Simulation summary

We ran DFT (PBEsol) on Cd3Zn3S5Se (space group P3m1) (ε_[11-20] = +3%, uniaxial) and found that its electron effective mass m* is 0.13 m_e.

We ran DFT (PBE) on Ge2BiSbTe5 (space group Cm) (ε_biax = +3% in the (010) plane) (remark: doubtful: the gap is so narrow that the bands may be inverted) and found that its electron effective mass m* is 0.11 m_e.

We ran r2SCAN meta-GGA on an ultrathin sheet of ordered GaSe0.5S0.5 (remark: doubtful) and found that its electron effective mass m* is 0.45 m_e.

When rock-salt MgSe is calculated with DFT-LDA, the electron effective mass m* is 0.27 m_e.

When Ca2TiSnO6 (space group I4/m) is calculated with DFT (PBE), the electron effective mass m* is 0.68 m_e.

Experimentally, In0.5Ga0.5P (alloy, F-43m) has an electron mass of 0.092 m_e (film, optically detected cyclotron resonance). When ordered In0.5Ga0.5P (space group P3m1) is calculated with DFT (PBEsol), the electron effective mass m* is 0.08 m_e.

When Y2ScInN4 (space group R3m) is calculated with r2SCAN meta-GGA, the electron effective mass m* is 0.40 m_e.

We ran DFT-LDA on LaYO3 (space group P-3m1) (ε_biax = -1.6% in the (0001) plane) (remark: doubtful) and found that its electron effective mass m* is 1.09 m_e.

When HfSnO4 (space group Cmmm) (ε_biax = +0.8% in the (100) plane) is calculated with DFT-LDA, the electron effective mass m* is 0.35 m_e.

We ran DFT-LDA on CdZn3Te4 (space group P-43m) and found that its electron effective mass m* is 0.07 m_e.

We ran PW91 on Mg3ZnS3Se (space group Pmm2) (ε_biax = -3% in the (001) plane) and found that its electron effective mass m* is 0.23 m_e.

We ran DFT (PBE) on Pb2InTaO6 (space group P4/mmm) (remark: doubtful) and found that its electron effective mass m* is 0.47 m_e.

When Ca2HfSnO6 (space group Fm-3m) (fixed Sr2HfSnO6 cell) is calculated with DFT (PBEsol), the electron effective mass m* is 0.35 m_e.

When alpha-Bi2O3 (space group P21/c) (-3% biaxial strain in the (010) plane) is calculated with DFT (PBEsol), the electron effective mass m* is 0.51 m_e.

We ran DFT (PBEsol) on Na2SO4-V (ε_biax = -1.5% in the (001) plane) and found that its electron effective mass m* is 0.52 m_e.

When Li2MnSiO4 (space group Fmm2) is calculated with DFT (PBEsol), the electron effective mass m* is 0.74 m_e.